Computed values

## RbNb<sub>3</sub>O<sub>6</sub> (P-62m)
PBE results
formation energy: -2.4 eV per atom

## Cs2AgFeBr6 (Fm-3m)
r2SCAN+U results
formation energy: -1.2 eV per atom

## FeSnTe<sub>2</sub> (P-1)
PBE results
formation energy: -0.1 eV per atom

## CeFe3Pd12 (R-3m)
r²SCAN results
formation energy: -0.3 eV per atom

## Lu<sub>2</sub>NiSn (Fm-3m)
r²SCAN results
formation energy: -0.4 eV per atom

## CaMnF<sub>5</sub> (C2/c)
r2SCAN+U+rVV10 results
formation energy: -3.4 eV per atom

## NaAgCu2Se2 (P4/nmm)
r²SCAN results
formation energy: -0.4 eV per atom

## Mn(NH3)H2 (C2/m)
r2SCAN+rVV10 results
formation energy: -0.2 eV per atom

## KCoVO<sub>4</sub> (I-4)
r2SCAN+U results
formation energy: -2.1 eV per atom

## RbCuCoF6 (Cc)
r²SCAN results
formation energy: -2.3 eV per atom

## LiYTiO4 (P4/nmm)
r²SCAN results
formation energy: -3.3 eV per atom

## YO(OH) (P21/m)
r²SCAN results
formation energy: -2.9 eV per atom

## RbY<sub>3</sub>Te<sub>5</sub> (C2/m)
r2SCAN+rVV10 results
formation energy: -1.7 eV per atom

## Be<sub>2</sub>SiO<sub>4</sub> (beryllium orthosilicate) (I-42d)
PBE results
formation energy: -2.7 eV per atom
experiment: Be2SiO4 (phenakite, R-3): formation enthalpy = -2145.6 kJ/mol (298.15 K)

## SiS2 (P21/c)
rev-vdW-DF2 results
formation energy: -0.7 eV per atom
experiment: SiS2 (Ibam): formation enthalpy = -250 kJ/mol (298 K, thermochemical tables)

## Mn<sub>3</sub>Co<sub>3</sub>Si<sub>2</sub> (Im-3m)
PBE results
formation energy: -0.2 eV per atom